DFT results

NaBiS2 in No. 141 by DFT-PBEsol -> theoretical direct band gap 0.906 eV; vs lab value: NaBiS2 (alloy, Fm-3m): band gap 1.4 eV (nanostructure, optical absorption)
Cs2KSbF6 in Fm-3m by PBE0 -> lowest photon energy hν with α ≥ 10 μm⁻¹ 6.144 eV, reflectance (589 nm) 4.723 %, index of refraction n for 589 nm light 1.555, k (589 nm) 0.000, index of refraction n for 193 nm light 2.131, k (193 nm) 0.686
M'-GdTaO4 by DFT-PBEsol -> mean atomic volume 12.4 A^3/atom; vs lab value: volume 12.61 Å³/atom (diffraction)
CrCl6 in No. 162, keeping the MoCl6 lattice by r2SCAN+D3(BJ) -> mean NN distance 2.267 Å, average of the 6 shortest interatomic distances from the Cr site 2.267 Å